DFT results

TiNbAl$_{6}$ (Cmmm) was studied in PBEsol, where its energy of formation equals -0.42 eV per atom. Within PBEsol, Ca$_{2}$Ir$_{2}$O$_{5}$ (P4/mmm) is found to have an energy of formation of -1.43 eV per atom. TaNbV2O8 (P-1) (spins ferromagnetic) was studied in PBE, where its energy of formation equals -2.57 eV per atom. CdIn$_{2}$HfO$_{6}$ (P$\bar{6}$m2) was studied in PBE (remark: doubtful: it includes the strain energy of another functional's geometry), where its energy of formation equals -1.80 eV per atom. Within PBE, Li$_{2}$ZnNb$_{2}$O$_{7}$ (I4/mmm) is found to have an energy of formation of -2.14 eV per atom. Ta$_{3}$Fe$_{2}$Ge (Fd$\bar{3}$m) was studied in PBE, where its energy of formation equals -0.24 eV per atom. α-quartz GeO2 (P3221) was studied in PBEsol (remark: doubtful: it includes the strain energy of another functional's geometry), where its energy of formation equals -1.62 eV per atom. When it is measured, the formation enthalpy is -550 kJ/mol (298 K, thermochemical tables). Within PBE+D3(BJ), SrAg$_{2}$Ga (R$\bar{3}$m) is found to have an energy of formation of -0.22 eV per atom. Pb$_{3}$S$_{2}$Se (P$\bar{3}$m1) was studied in PBE (remark: doubtful: it includes the strain energy of another functional's geometry), where its energy of formation equals -0.54 eV per atom. Within PBEsol, ScMgTe₂I (I4̄m2) is found to have an energy of formation of -0.89 eV per atom. Within r2SCAN, Ta$_{3}$WC$_{4}$ (R$\bar{3}$m) (remark: doubtful: it includes the strain energy of another functional's geometry) is found to have an energy of formation of -0.47 eV per atom. Within LDA, SbFeNi$_{2}$O$_{6}$ (R3) (remark: doubtful: it includes the strain energy of another functional's geometry) is found to have an energy of formation of -1.31 eV per atom.